| formula | symmetry | case | method | remark | result | lab value |
|---|---|---|---|---|---|---|
| Si4GeSn3 | No. 3 | (001) plane strained biaxially by -1% | DFT-PBE | - | density of states within about 0.2 eV of the Fermi level 0.035 states/eV per atom; energy relative to the unstrained cell 1.735 meV/atom; mean in-plane stress, positive in tension -1.072 GPa | - |
| ZrGeO4 | No. 115 | - | MACE-MPA-0 (machine-learned potential) | - | volume 11.0 Å³/atom | ZrGeO4 (I41/a): volume 10.41 Å³/atom (diffraction) |
| Hf2SSe3 | - | sheet | DFT-PBEsol | - | computed smallest direct gap 0.553 eV | - |
| lithium cobalt carbide (LiCo3C) | No. 221 | at the lattice parameters of ScCo3C | DFT-PBEsol | - | density of states within about 0.2 eV of the Fermi level 1.137 states/eV per atom; spin polarisation near the Fermi level -78.12 %; largest spin moment on one atom 0.776 μB | - |
| B2 MgY | - | orthorhombic Pmma input geometry | RPBE | - | bulk modulus 40 GPa | bulk modulus 42 GPa (Voigt average from measured stiffnesses) |
| PdNiSn2 intermetallic | No. 31 | - | LAK | - | density of states at the Fermi level 0.236 states/eV per atom | - |
| SnGeSTe | R3m | +2.25% shear strain between [1-100] and [0001] | HSE06@PBE | - | computed smallest direct gap 0.493 eV | - |
| Cd4As2S | No. 156 | (0001) plane strained biaxially by -3% | DFT-PBEsol | - | computed band gap 0.00 eV | - |
| SnSiO4 | No. 46 | - | DFT-PBEsol | - | computed band gap 2.48 eV | - |
| tungsten molybdenum oxide (W2MoO9) | No. 65 | uniaxially strained by +0.8% along [001] | DFT-PBE | - | longest distance from Mo to its first shell of neighbours 1.930 Å; mean transverse strain -0.057 % | - |
| Nb2W3 intermetallic | No. 12 | - | DFT-PBEsol | - | lattice constant a 13.20 Å; lattice constant b 4.516 Å; lattice constant c 2.760 Å; density 15.03 g/cm³; mean distance to the nearest neighbour 2.730 Å; β of the conventional cell 98.02 ° | - |
| Ga2AsSb | No. 25 | (001) plane strained biaxially by +1% | CHGNet 0.3.0 (machine-learned potential) | - | volume 26.8 Å³/atom | - |
| iridium nickel silicide (IrNiSi2) | No. 25 | - | DFT-PBEsol | doubtful: it includes the strain energy of another functional's geometry | energy of formation -0.55 eV/atom | - |
| HfGeSiO6 | No. 3 | - | DFT-PBEsol | - | energy of formation -2.59 eV/atom | - |
| manganese ruthenium platinum nitride (Mn6RuPtN2) | No. 123 | - | revTPSS | doubtful | net moment 1.18 μB/atom | - |
| In2PSb | No. 160 | uniaxially strained by -0.75% along [0001] | DFT (r2SCAN) | - | density of states within about 0.2 eV of the Fermi level 0.024 states/eV per atom | - |